| Compound | Space group | Case | experimental value | Method | Remark | Result |
|---|---|---|---|---|---|---|
| LaInO3 | R-3c | - | - | PBEsol | - | maximum zone-centre phonon frequency ω_max of the modelled cell 628.1 cm⁻¹ |
| tetragonal Ti4PtAg | P4/mmm, No. 123 | - | - | AM05 | - | theoretical energy band gap 0.00 eV |
| tetragonal SrSiN2 | I-42d, No. 122 | - | SrSiN2 (P21/c): volume = 13.71 Å³/atom (150 K, diffraction) | B3PW91 | - | volume 13.2 Å^3/atom |
| monoclinic TaSi4C3Ge2 | Cm, No. 8 | - | - | HLE17 | - | DOS within ~0.2 eV of EF 0.362 states/eV per atom |
| Nb3W2Mo | P2/m | +2.25% uniaxial strain along [001] | - | PBEsol | - | volume 16.5 Å^3/atom |
| orthorhombic BaSrHf2O6 | Imm2, No. 44 | - | - | PBEsol | - | electron effective mass m* 0.60 mₑ |
| orthorhombic HfTi2Ag2NiAl3 | Amm2, No. 38 | - | - | MACE-MPA-0 (machine-learned potential) | - | bulk modulus 113 GPa |
| NbZr3C2N2 | Cmmm | - | - | r2SCAN | - | formation enthalpy -1.42 eV per atom |
| cubic CaLaPdCu | F-43m, No. 216 | - | - | vdW-DF-C09 | - | volume 22.0 Å^3/atom |
| α-tungsten(VI) chloride | - | 4 GPa | WCl6 (R-3) at ambient pressure: volume = 25.50 Å³/atom (diffraction) | r2SCAN+D3(BJ) | - | volume 21.6 Å^3/atom |
| monoclinic La6Sb3SeS2 | C2/m, No. 12 | - | - | PBEsol | - | DOS within ~0.4 eV of EF 0.456 states/eV per atom; G_Hill 35.95 GPa; E_VRH 91.55 GPa; maximum zone-centre phonon frequency ω_max of the modelled cell 196.0 cm⁻¹; alloy formation enthalpy from the P4/mmm parent compounds La2SbSe and La2SbS -1.021 meV atom⁻¹; ν (Hill average) 0.273 |
| rhombohedral Li2Zn2PSb | R3m, No. 160 | - | - | PBEsol | - | G_Hill 35.84 GPa; E_VRH 88.66 GPa; C11 100.7 GPa; C12 36.44 GPa; C13 27.90 GPa; C33 120.6 GPa |
| hexagonal Ti4GaO2S | P-6m2, No. 187 | - | - | r2SCAN | doubtful | ρ(300 K) 158.8 μΩ·cm |
| rhombohedral AgScSe2 | R-3m, No. 166 | - | - | MACE-MPA-0 (machine-learned potential) | - | frequency of the lowest Γ-point optical mode (negative values denote imaginary frequencies) 35.50 cm⁻¹ |
| trigonal KLuSe2 | P-3m1, No. 164 | +2% equibiaxial strain in (10-10), other strain components zero | - | RS-DDH | - | theoretical energy band gap 3.37 eV |
| tetragonal Al2PSb | I-42d, No. 122 | - | - | MN15 | - | theoretical energy band gap 2.93 eV |